How well do first-principles methods describe Fe2Ge3 (P-4c2)?

### Lattice constant c
| source | value | notes |
|---|---|---|
| DFT-PBE | 8.983 Å | calculated |
| rVV10 | 9.083 Å | calculated |
| r²SCAN+D4 | 8.982 Å | calculated |
| DFT-HSE06 | 9.111 Å | calculated |
| revPBE | 9.05 Å | calculated |
| DFT (LDA) | 8.777 Å | calculated |
| RPBE | 9.077 Å | calculated |
| revTPSS | 8.834 Å | calculated |
| B3LYP | 9.302 Å | calculated |
| DFT-PBEsol | 8.848 Å | calculated |
| DFT-r2SCAN | 8.887 Å | calculated |
| r²SCAN+D3 | 8.96 Å | calculated |
| MS2 | 8.911 Å | calculated |
| PBE0 | 9.103 Å | calculated |
| experiment | 8.953 Å | single crystal, 298 K, single-crystal X-ray diffraction |

### Lattice constant a
| source | value | notes |
|---|---|---|
| rev-vdW-DF2 | 5.508 Å | calculated |
| DFT-HSE06 | 5.725 Å | calculated |
| LAK | 5.722 Å | calculated |
| DFT-r2SCAN | 5.486 Å | calculated |
| OFR2 | 5.469 Å | calculated |
| DFT (LDA) | 5.418 Å | calculated |
| DFT-PBE | 5.54 Å | calculated |
| revPBE+D3 | 5.468 Å | calculated |
| optB88-vdW | 5.536 Å | calculated |
| DFT-PBEsol | 5.467 Å | calculated |
| revTPSS | 5.466 Å | calculated |
| r²SCAN+rVV10 | 5.547 Å | calculated |
| PBE0 | 5.693 Å | calculated |
| vdW-DF-cx | 5.477 Å | calculated |
| experiment | 5.599 Å | single crystal, 298 K, single-crystal X-ray diffraction |
| experiment | 5.585 Å | - |